Simulation summary

A 2D form of I₂NbSe (+1.2% biaxial strain in its plane) was studied in GGA-PBEsol, where its ionization energy equals 5.19 eV.
Cl₄N₄Ti₃Zr (Cmm2) was studied in vdW-DF-cx, where its electron effective mass m* equals 0.41 m_e.
Within r²SCAN, antifluorite Mg₂Sn (at 1.5 GPa) (remark: doubtful: the gap is so narrow that the bands may be inverted) is found to have a mh* (harmonic average over directions) of 0.190 m_e. When Mg2Sn (Fm-3m) at ambient pressure is measured, the hole mass is 1.3 m_e (density-of-states mass).
Within HSE06@PBE, vaterite CCaO₃ (Ama2 model) (at 5 GPa) is found to have a calculated Eg of 6.55 eV.
WMoO6 (P4mm) (-2% biaxial strain in the (001) plane) was studied in GGA-PBE, where its strain energy equals 12.86 meV/atom and its ⟨σ∥⟩ (tension positive) equals -6.658 GPa.
Ba₃CdF₈ (Pm) (+2.4% uniaxial strain along [100]) was studied in HSE06@PBE, where its calculated Eg equals 6.91 eV.
CoRh (P-6m2) was studied in MS2, where its total magnetic moment per atom equals 1.34 Bohr magnetons per atom.
GaO₆Sr₂V (Fm-3m) was studied in GGA-PBEsol, where its lowest zone-center optical phonon frequency (negative if imaginary) equals -27.25 cm⁻¹, its mean high-frequency relative permittivity equals 6.343, its n_avg (long-wavelength limit, mean over directions) equals 2.519 and its signed birefringence (nε − nω) equals 0.000.
Within PET-MAD-S 1.6+D3(BJ) (machine-learned potential), OZn (P6₃/mmc) is found to have a V/N of 13.3 Å3/atom. In experiments on OZn (P63mc), the volume is 11.80 Å³/atom (diffraction).
MgN₂Sn (P-6m2) (on the lattice of MgGeN2) was studied in GGA-PBE, where its calculated minimum direct band gap equals 0.703 eV. When unstrained MgN2Sn (alloy, Fm-3m) is measured, the band gap is 2.3 eV.
AlHfN (Pmn2₁) was studied in GGA-PBE (remark: doubtful: it includes the strain energy of another functional's geometry), where its formation energy per atom equals -0.70 eV atom⁻¹.
rutile GeO₂ (+0.8% uniaxial strain along [100]) was studied in GGA-PBEsol, where its lowest zone-center optical phonon frequency (negative if imaginary) equals 144.1 cm⁻¹.